Simulation summary

With r2SCAN+rVV10, we obtain for AgPt2Se3 (space group P-3m1) a calculated widest DOS gap near the Fermi level EF of 0.247 eV and a calculated HOMO-LUMO energy gap ΔEHL of 0.247 eV.
Calculations on a substitutional Pb impurity at the Al site in AlAgPdHf (space group F-43m) (1 in 8) with vdW-DF2 yield a density of states N(E) averaged over approximately EF ± 0.4 eV of 0.381 states/eV per atom.
With r²SCAN, we obtain for Sr2ZnSb2 (space group Ibam) a lattice constant a of 6.927 Å, a b of 13.61 Å and a c lattice constant of 6.783 Å.
With PBEsol+DMFT, we obtain for the BiMoO4 (010) surface (space group Pnc2) (8.1 Å film) a largest long-lived d-shell local moment in the paramagnetic state of 2.709 Bohr magnetons and a maximum equal-time d-shell moment of 2.896 Bohr magnetons.
Calculations on a thin film exposing the (010) face of NbTa2Sc3C6 (about 14 Å thick ({11-20} on the underlying hexagonal axes)) with HSE yield a work function Φ of 3.88 eV.
Calculations on the HgAg2GeSe3Te (010) surface (space group Cm) (12.6 Å film) with r²SCAN yield a calculated energy gap of 0.85 eV.
Calculations on the Cd5Se4Te (100) surface (space group I-4) (19.5 Å film) with GGA-PBEsol yield a calculated minimum direct band gap of 0.636 eV. Experiment gives CdSe0.8Te0.2 (alloy, P63mc) a band gap of 1.56 eV (film, optical absorption).
Calculations on AlCu2Ni (space group I4/mmm) with HSE yield a C33 of 191.4 GPa, a C44 of 72.38 GPa and a νH of 0.358.
With GGA-PBEsol, we obtain for RuIr3O8 (space group Immm) a volume per atom of 10.5 Å³/atom.
Calculations on the GaPt3Fe (001) surface (space group C2/c) (8.7 Å film) with HSE yield a work function Φ of 4.97 eV.
With r²SCAN, we obtain for a thin film exposing the (11-20) face of Al6Cu3Ir (about 8 Å thick) a density of states N(E) averaged over approximately EF ± 0.2 eV of 0.256 states/eV per atom.
With HSE, we obtain for a neutral Rh vacancy (13-fold site) in Rh3Hf2Y (space group P4/mmm) (24-atom cell, from the pure elements) (remark: doubtful: it includes the strain energy of another functional's geometry) a formation enthalpy of 2.77 eV.
With r2SCAN+D3(BJ), we obtain for the SnY2C (11-20) surface (space group R-3m) (5.4 Å film) a density of states N(E) averaged over approximately EF ± 0.2 eV of 0.373 states/eV per atom.
Calculations on the pseudobrookite-type TiSc2O5 (001) surface (15.0 Å film) with LDA (remark: doubtful: it includes the strain energy of another functional's geometry) yield a surface energy γ of 1.25 J m-2.
Calculations on the PdY2As2 (11-20) surface (space group P6_3mc) (6.4 Å film) with HISS (remark: doubtful: this k-mesh is coarse for a metal) yield an electron affinity of 3.74 eV.
With GGA-PBEsol, we obtain for the InPdCa4 (001) surface (space group C2/c) (8.4 Å film) a surface energy γ of 0.73 J m-2.
With GGA-PBEsol, we obtain for a substitutional S impurity at the F site in LuF3 (space group Pm-3m) (1 in 24) a calculated widest DOS gap near the Fermi level EF of 3.779 eV and a calculated HOMO-LUMO energy gap ΔEHL of 0.875 eV.
With PET-MAD-S 1.6 (machine-learned potential), we obtain for a substitutional Te impurity at the Se site (site 1 of 2) in Y4AsSe3 (space group Cmmm) (1 in 12) a substitution energy E_sub of 1.06 eV.
Calculations on a substitutional P impurity at the Se site in ZnCd2SeTe2 (space group Cm) (1 in 6) with GGA-PBEsol yield a substitution energy E_sub of 1.65 eV.
Calculations on the (11-20) surface of Fe2Co3Pd3 (space group P3m1) (4.0 Å film) with GGA-PBEsol yield a density of states N(E) averaged over approximately EF ± 0.2 eV of 1.211 states/eV per atom, a spin polarisation near the Fermi level of -70.72 % and a largest local magnetic moment (spin contribution) of 2.984 Bohr magnetons.
Calculations on the Pb5S2SeTe2 (010) surface (space group C2/m) (8.7 Å film) with GGA-PBEsol yield an IP of 4.69 eV.
With r2SCAN+rVV10, we obtain for the (001) surface of alpha-Sr2VO4 (space group I4/mmm) (18.9 Å film) (remark: doubtful: it includes the strain energy of another functional's geometry) a surface energy γ of 0.88 J m-2.
With r2SCAN+rVV10, we obtain for a substitutional Ag impurity at the Pt site in PtN2O2 (space group R-3m) (1 in 7) (remark: doubtful) a c lattice constant of 23.71 Å.
With r²SCAN, we obtain for Zr3CoRh2Cu3Si6 (space group F222) a density of states N(E) averaged over approximately EF ± 0.4 eV of 0.521 states/eV per atom and an energy of mixing ΔE_mix (reference states: ZrRhCuSi2 and ZrCoCuSi2, both in space group I-4m2) of 3.028 meV/atom.
With r²SCAN, we obtain for the (11-20) surface of TiNb3CN3 (space group R3m) (6.2 Å film) a density of states N(E) averaged over approximately EF ± 0.2 eV of 0.510 states/eV per atom.
With vdW-DF-C09, we obtain for a substitutional Na impurity at the Mg site in Pd3MgO6 (space group Cmmm) (1 in 4) a calculated HOMO-LUMO energy gap ΔEHL of 0.000 eV.
With PBEsol+DMFT, we obtain for the Cr4GeC2As (11-20) surface (space group P-6m2) (5.9 Å film) a largest long-lived d-shell local moment in the paramagnetic state of 1.855 Bohr magnetons and a maximum equal-time d-shell moment of 2.602 Bohr magnetons.
Calculations on KRhF6 (space group R-3m) with BLYP yield a density of states N(E) averaged over approximately EF ± 0.2 eV of 0.796 states/eV per atom, a spin polarisation near the Fermi level of -99.97 % and a largest local magnetic moment (spin contribution) of 1.111 Bohr magnetons.
Calculations on a neutral As-on-P antisite (site 1 of 6) in Al5Ga3P6As2 (space group Pm) (32-atom cell) with DD-r2SCANH yield a calculated widest DOS gap near the Fermi level EF of 2.167 eV and a calculated HOMO-LUMO energy gap ΔEHL of 2.167 eV.
With GGA-PBEsol, we obtain for Zr2HfCo6Si6 (space group Fmmm) a heat of formation of -0.87 eV per atom.
Calculations on the (010) surface of NbCuSn (space group Pnma) (3.9 Å film) with HSEsol+SOC (remark: doubtful: it includes the strain energy of another functional's geometry) yield a surface energy γ of 1.66 J m-2.
Calculations on SnLaMg (space group I4/mmm) with PET-OMat-S (machine-learned potential) yield a minimum optical phonon frequency ω_min at the Γ point (imaginary modes negative) of 63.54 cm⁻¹.